Computed values

KMgCuO2 (P2/c)
functional: HSE06 hybrid DFT
computed energy band gap: 2.8 eV

TiCoCuZn (F-43m)
functional: r2SCAN meta-GGA
computed energy band gap: 0.0 eV

HfNb2MoC4 (C2/m), +1.5% uniaxial strain along [001]
functional: MS-PBEl
computed energy band gap: 0.0 eV

CuAlTe2 (Fdd2)
functional: PBE0
computed energy band gap: 2.9 eV
experiment: CuAlTe2 (I-42d): band gap 2.06 eV

Y2Co5P2 (P4/mmm), -1.5% biaxial strain in the (001) plane
functional: DFT (PBEsol)
computed energy band gap: 0.0 eV

Ta7Ni (Pm-3)
functional: OFR2
computed energy band gap: 0.0 eV

Sr2LuInTe4 (Cmmm), P2/m order with 62% unlike pairs
functional: DFT (PBEsol)
computed energy band gap: 0.8 eV

PbO2 (Pnma), -0.75% biaxial strain in the (010) plane
functional: AM05
computed energy band gap: 0.0 eV
experiment: unstrained PbO2 (β, P42/mnm): optical gap 1.7 eV